| formula | space group | system | functional | remark | result | measured |
|---|---|---|---|---|---|---|
| Sc3AlN4 | C2/m | (010) facet, film 7.8 angstroms in thickness | HSEsol | - | electron affinity 2.34 eV | - |
| epsilon-W2C | - | - | PBE+SOC | - | mean density of states in a window of roughly ±0.4 eV centred on EF 0.560 states/eV per atom | - |
| GaAl4 | - | (001) film, thickness ≈ 12 Å, indexed as {311} in the underlying cubic cell | PBEsol | - | electron work function 4.13 eV | - |
| Li2PNO6 | R32 | - | B3LYP | - | theoretical largest gap near EF 4.967 eV; theoretical occupied-unoccupied gap 4.967 eV | - |
| MgZnO2 | Pmc21 | - | r2SCAN | doubtful: it includes the strain energy of another functional's geometry | formation energy from the elements -2.26 eV/atom | - |
| HfSnS4 | Imma | - | optB88-vdW | - | harmonic mean of the directional hole effective masses 0.722 m0 | - |
| WSSe | R3m | sheet, 1 monolayer | rSCAN | doubtful: it includes the strain energy of another functional's geometry | formation energy from the elements -0.74 eV/atom | - |
| SiP | - | sheet | HSE06@PBE | - | electron affinity 3.63 eV | - |
| Na4CuPdF8 | P-1 | neutral F vacancy (site 3 of 4), 28-atom cell, from the pure elements | PBEsol | - | E_form 3.63 eV | - |
| TaWTe4 | P-6m2 | Nb substituting for W, 1 in 4 | PET-MAD-S 1.6 (machine-learned potential) | doubtful: it includes the strain energy of another functional's geometry | ΔE_sub -1.49 eV | - |
| BAs | Fmm2 | - | r2SCAN | - | theoretical E_gap 0.30 eV | BAs (zincblende, F-43m): band gap 1.82 eV |
| Ga4TeS3 | - | sheet | PBE | - | theoretical E_gap 1.38 eV | - |
| HfGeO4 | P2/c | (001) facet, film 4.9 angstroms in thickness | PBEsol | - | surface energy per unit area 1.20 J/m² | - |
| GeSi3O8 | Cmmm | Si-site B (site 1 of 2), substitution level 1/6 | r2SCAN | - | theoretical largest gap near EF 4.490 eV; theoretical occupied-unoccupied gap 0.000 eV | - |
| SrMg2 | P63/mmc | neutral missing Mg atom (site 1 of 2), 36-atom simulation cell | AM05 | - | mean density of states in a window of roughly ±0.4 eV centred on EF 0.712 states/eV per atom | - |
| columbite-type SnO2 | - | O-site F, with 12.5% fluorine | BLYP+D3 | - | theoretical largest gap near EF 0.282 eV; theoretical occupied-unoccupied gap 0.000 eV | SnO2 (Pbcn): band gap 3.74 eV (film, optical transmission) |
| Li2TaSbO6 | R3 | Ta-site Ti, substitution level 1/4 | r2SCAN | - | lattice constant a 5.110 Å; unit cell dimension c 13.70 Å; average distance from the dopant site to its 6 nearest neighbors 1.977 Å; relative variation of the volume per atom -0.503 % | - |
| ilmenite-type MgGeO3 | R-3 | (10-11) facet, film 8.2 angstroms in thickness | PBEsol | - | ionisation energy 5.89 eV | - |
| Si4C | R3m | - | PET-OMat-S (machine-learned potential) | - | formation energy from the elements 0.25 eV/atom | - |
| Ge2N2O | Cmc21 | - | PBEsol | - | theoretical E_gap 2.76 eV | - |
| TiNbGe4 | F222 | - | PET-OMAD-S (machine-learned potential) | - | frequency of the lowest Γ-point optical mode (negative values denote imaginary frequencies) 106.8 cm^-1 | - |
| GeSiO4 | C2221 | - | r2SCAN | - | volume 14.3 A^3/atom | - |
| Ba2NaOsO6 | Fm-3m | Ba-site Cs, substitution level 1/8 | PBE | - | lattice constant a 8.398 Å; average distance from the dopant site to its 12 nearest neighbors 3.071 Å; relative variation of the volume per atom 1.483 % | - |
| InGa3PAs3 | Pm | - | PET-OMat-S (machine-learned potential) | - | volume 24.5 A^3/atom | - |
| delta-TiH2 | Fm-3m | (111) surface, 12.8 Å film | PBE | - | electron work function 4.15 eV | - |
| α-Bi2SeO5 | - | neutral O interstitial, 32-atom host supercell, chemical potentials taken from the elemental phases | PBE+D3(BJ) | - | E_form -0.33 eV | - |
| PtNiAl3 | - | (11-20) film, approximately 8 Å thick, with Ru on the outermost Al sites | PBE | - | mean density of states in a window of roughly ±0.2 eV centred on EF 0.775 states/eV per atom; spin polarisation in the vicinity of the Fermi level -0.11 %; highest spin magnetic moment among all atomic sites 0.159 μ_B | - |
| CaMgGe | F-43m | - | PBEsol+D3(BJ) | - | volume 24.3 A^3/atom | - |
| C14 MgZn2 | - | (10-10) facet, film 4.5 angstroms in thickness | PBEsol | - | mean density of states in a window of roughly ±0.2 eV centred on EF 0.335 states/eV per atom | - |
| HfTe2 | P-3m1 | sheet, layer count 3 | PBEsol | - | mean density of states in a window of roughly ±0.2 eV centred on EF 0.245 states/eV per atom | - |
| GaAlInN3 | P3m1 | neutral Al-on-Ga antisite defect, 24-atom simulation cell | PBEsol | - | avg. 1NN radial relaxation around the defect (+ outward, − inward) -0.034 Å; largest displacement of a host atom 0.034 Å | - |
| Cd3SSe2 | Imm2 | (010) surface, 6.4 Å film | CHGNet 0.3.0 (machine-learned potential) | - | surface energy per unit area 0.16 J/m² | - |